DFT results

formula; symmetry; theory; calculated band gap [eV]; experiment
ZnCa2P2; Cmc21; r²SCAN; 1.30; -
Ga2AuCuO4; P-6m2; DD-r2SCANH with spin-orbit coupling; 1.65; -
Bi8Al15RuAs8; C2; HSE; 0.43; -
Hf5Se; C2/m; r²SCAN; 0.00; -
Al3TiN4; Pm-3m; GGA-PBEsol; 0.00; -
Cu2GaSe3; Cc; HSE; 0.00; -
In7AlP8; F-43m; HSE; 1.71; -
marcasite-type RuAs2; -; r²SCAN; 0.57; optical gap = 0.8 eV (300 K, direct, approximate)
BaSeF6; R-3m; HSE; 5.46; -
Sr-åkermanite (MgSr2Si2O7); -; HSE; 6.38; optical gap = 7.0 eV (roughly, between 10 K and room temperature, from the excitation spectra of Eu²⁺)
NiGeO3; R-3; r²SCAN; 2.86; -
Pb7HfSn8Te16; P1; r2SCANh; 0.00; -